Simulation summary

| Compound | Symmetry | Case | Theory | Result | experiment |
|---|---|---|---|---|---|
| MoSnO5 | Pm, #6 | - | GGA-PBE | hole mass (harmonic mean over directions) 2.097 m_e | - |
| hexagonal-diamond Ge | P63/mmc | - | DFT-LDA | lowest optical phonon at the zone centre (negative if imaginary) 50.85 cm⁻¹ | - |
| Ni2Ge | P63/mmc | on the lattice of Pd2Ge | GGA-PBE | density of states within about 0.2 eV of the Fermi level 0.919 states/eV per atom; spin polarisation near the Fermi level -3.71 %; largest spin moment on one atom 0.069 μB | - |
| MnTe | Fm-3m, #225 | spins ferromagnetic | TPSS | net magnetic moment 2.18 μB per atom | - |
| Al2ScYN4 | P2/m, #10 | -1.5% biaxial strain in the (001) plane | HSEsol | computed band gap 1.55 eV | - |
| Mn6Ta7B2C6 | P6/m, #175 | - | GGA-PBE | largest spin moment on one atom 0.840 μB | - |
| Cd3MgS2Se2 | P3m1, #156 | - | DFT-LDA | computed smallest direct gap 0.852 eV | - |
| PbCaTi2O6 | P4/mmm | on the lattice of PbCaZr2O6 | HSE | computed band gap 2.78 eV | - |
| NiSi2 | Fm-3m | - | GGA-PBE | volume 13.6 Å³ per atom | volume = 13.17 Å³/atom (diffraction) |
| InAlO3 | R32 | - | DFT-LDA | formation energy -2.62 eV per atom | - |
| Cu3Au-type Pd3Mn | - | - | DFT-LDA | density of states within about 0.2 eV of the Fermi level 1.161 states/eV per atom; mean Fermi velocity 2.860 10⁵ m/s; spin polarisation near the Fermi level 6.10 %; largest spin moment on one atom 3.774 μB | Pd3Mn (phase not stated): ordered moment = 4 μB (for Mn, neutron diffraction) |
| Zn3HgS2Se2 | Pmm2 | - | HSE06@PBE | computed smallest direct gap 1.501 eV | - |